Simulation summary

## Lu4Sb3Se (#25)
PET-OMat-S (machine-learned potential) results
frequency of the lowest Γ-point optical mode (negative values denote imaginary frequencies): 49.35 cm-1

## BeCd5S3Te3 (#8), -3.6% biaxial strain in the (001) plane
DFT (r2SCAN) results
hole effective mass m_h* harmonically averaged over directions: 0.353 mₑ
direction-averaged in-plane stress σ_ip (positive for tension): -2.673 GPa

## Ba2Hg2PBiO (Cm)
DFT-PBEsol results
remark: doubtful: the cells may differ in a second way, such as a distortion that only some of them made, so their differences needn't come from the stated change
average DOS within approximately ±0.2 eV of the Fermi level: 0.080 states/eV per atom

## Rb2Sc2Bi2S (I4/mmm)
PET-OMat-S (machine-learned potential) results
elastic stiffness coefficient c44: 6.54 GPa
Poisson's ratio (Hill): 0.241
aggregate compressional wave velocity V_P: 2.943 km/s
polycrystalline transverse sound velocity: 1.720 km/s
Debye temperature from elastic constants: 175.2 K

## MoPt3Cu2 (P4/mmm), -1% biaxial strain in the (001) plane
DFT (r2SCAN) results
volume: 14.0 Å³/atom

## Cd2STe4Zn3 (#160)
DFT (r2SCAN) results
calculated direct gap E_g,dir: 0.596 eV

## Ge3Pd (#59)
DFT-PBEsol results
ΔE_f: -0.10 eV atom⁻¹

## CdPbAs2 (I-42d)
optB88-vdW results
remark: without LO-TO splitting
ω_max(Γ): 189 cm-1

## Al5CoNiRu3 (#99), at 4 GPa
TM results
average DOS within approximately ±0.2 eV of the Fermi level: 0.535 states/eV per atom

## AsK3P2 (#15), -0.8% uniaxial strain along [100]
DFT (LDA) results
strain-induced change in total energy: -0.054 meV per atom
uniaxial stress σ (positive in tension): 0.163 GPa

## Al3Co4Ni3 (#156)
hybrid DFT (HSE06) results
magnetic moment per atom: 0.90 Bohr magnetons per atom

## NaSrPbNbO6 (F-43m)
BEEF-vdW results
ΔE_f: -2.12 eV atom⁻¹

## Cr2Pd9Ti (#123)
MACE-MPA-0 (machine-learned potential) results
isotropic shear modulus μ (Hill approximation): 75.64 GPa
VRH Young's modulus: 195.9 GPa
elastic stiffness coefficient c11: 230.8 GPa
elastic stiffness coefficient c12: 129.4 GPa
elastic stiffness coefficient c13: 123.5 GPa
elastic stiffness coefficient c33: 220.6 GPa

## CoFe6W (#69)
PET-OMat-S (machine-learned potential) results
frequency of the lowest Γ-point optical mode (negative values denote imaginary frequencies): 88.80 cm-1

## EuPtGe3 (I4mm), on the lattice of EuCoGe3
DFT-PBEsol results
mean distance to the closest neighbouring atom: 2.527 Å
mean distance d_avg of the 5 nearest atoms from the Pt site: 2.394 Å

## AuMoPt (#65), on the lattice of MoPdPt
DFT (r2SCAN) results
compression modulus: 305 GPa

## La2NiSb (Pnma), -2% uniaxial strain along [001]
DFT (r2SCAN) results
average DOS within approximately ±0.4 eV of the Fermi level: 0.718 states/eV per atom
strain-induced change in total energy: 1.607 meV per atom
uniaxial stress σ (positive in tension): -1.010 GPa

## Cs2PbTe2 (#72)
hybrid DFT (HSE06) results
calculated E_g: 2.10 eV

## SrCa2YTe4 (P2/m)
hybrid DFT (HSE06) results
average DOS within approximately ±0.2 eV of the Fermi level: 0.278 states/eV per atom
isotropic shear modulus μ (Hill approximation): 26.60 GPa
VRH Young's modulus: 66.33 GPa
Poisson's ratio (Hill): 0.247
aggregate compressional wave velocity V_P: 4.008 km/s
polycrystalline transverse sound velocity: 2.323 km/s

## MnNb8 (#139)
r²SCAN+rVV10 results
average DOS within approximately ±0.2 eV of the Fermi level: 1.131 states/eV per atom

## Sc2RhCu (Fm-3m)
DFT (r2SCAN) results
density: 6.344 g/cm^3
mean distance to the closest neighbouring atom: 2.793 Å
unit-cell edge length a: 6.451 Å
mean distance d_avg of the 8 nearest atoms from the Rh site: 2.793 Å

## VOBr2 (Immm), spins ferromagnetic
rev-vdW-DF2 results
ΔE_f: -1.62 eV atom⁻¹

## ordered Mg0.5Cd0.5Se (#38), -0.5% biaxial strain in the (100) plane
hybrid DFT (HSE06) results
strong optical absorption onset E_onset at 10 μm⁻¹: 3.711 eV
optical reflectance for 589 nm light: 15.79 %
589 nm refractive index: 2.318
extinction coefficient at 589 nm: 0.000
193 nm refractive index: 2.481
extinction coefficient at 193 nm: 1.492

## FeLiNbSn (#216), +0.5% biaxial strain in the (001) plane
hybrid DFT (HSE06) results
density: 8.083 g/cm^3
mean distance to the closest neighbouring atom: 2.636 Å
minimum first-shell distance around Nb: 2.636 Å
longest Nb–neighbour distance in the first coordination sphere: 2.636 Å
strain perpendicular to the (001) plane: -0.374 %

## L10 FeNi, at 2 GPa
DFT-PBEsol results
magnetic moment per atom: 1.56 Bohr magnetons per atom
expt.: Fe0.5Ni0.5 (alloy, Fm-3m) at ambient pressure: saturation moment per atom = 1.65 μB (magnetisation)

## MnPt2Ni8 (C2/m)
hybrid DFT (HSE06) results
remark: doubtful: it includes the strain energy of another functional's geometry
ΔE_f: -0.19 eV atom⁻¹

## Cl2Rb (#139)
hybrid DFT (HSE06) results
calculated E_g: 4.24 eV

## C5H5BrClN (#29), at 0.5 GPa
rVV10 results
remark: without LO-TO splitting
ω_max(Γ): 3154 cm-1

## ordered GaTe0.5Se0.5 (#156), P3m1 order with 0% unlike pairs
evGW@r²SCAN results
calculated E_g: 1.65 eV
expt.: GaTe0.5Se0.5 (alloy, monoclinic, C2/m): band gap = 1.8 eV (nanostructure, photoluminescence)

## CaLi2SiTe4 (I-42m)
DFT-PBEsol results
volume: 27.9 Å³/atom

## CuSn2 (Fm-3m), on the lattice of IrSn2
hybrid DFT (HSE06) results
isotropic shear modulus μ (Hill approximation): 12.84 GPa
VRH Young's modulus: 36.69 GPa
elastic stiffness coefficient c11: 131.5 GPa
elastic stiffness coefficient c12: 63.13 GPa
elastic stiffness coefficient c44: 5.72 GPa
Poisson's ratio (Hill): 0.429

## BiRuF6 (R-3)
DFT (r2SCAN) results
unit-cell edge length a: 5.220 Å
c lattice constant: 15.12 Å
density: 5.921 g/cm^3
mean distance to the closest neighbouring atom: 2.034 Å